Calculated properties

formula	symmetry	case	expt.	method	theoretical smallest direct gap [eV]
cubic aluminum antimonide AlSb	F-43m	-	smallest direct gap 2.38 eV (sphalerite)	PBE+D3(BJ)	1.609
argutite (GeO2)	-	-	band gap 4.68 eV (rutile, 10 K, optical absorption)	GW (G0W0@PBE)	3.701
tetragonal Zn2SeTe	P-4m2	-	ZnSe0.5Te0.5 (alloy, F-43m): band gap 2.12 eV	GW (G0W0@PBE)	1.806
α-GeTe	-	-	-	WC	0.511
cubic niobium iron antimonide NbFeSb	F-43m	-	-	WC	1.219
tetragonal AlPO4	I-4	-	-	AM05	5.843
c-BAs	-	+2.4% uniaxial strain along [001]	unstrained BAs (zinc blende, F-43m): smallest direct gap 4.12 eV (300 K, spectroscopic ellipsometry)	GW (G0W0@PBE)	3.944
tetragonal indium aluminum nitride In2AlN3	I-4m2	-	-	r2SCAN meta-GGA	0.893
cubic ZnTe	-	at 3 GPa	ZnTe (zinc blende, F-43m) at ambient pressure: band gap 2.25 eV	HSE06@PBE	2.498
tetragonal Al2AsSb	P-4m2	-	-	GW (G0W0@PBE)	1.325
trigonal Al3AsSb2	P3m1	-	-	HSE06@PBE	1.050
tetragonal InAl2SbAs2	I-4m2	-	-	DFT (PBEsol)	0.621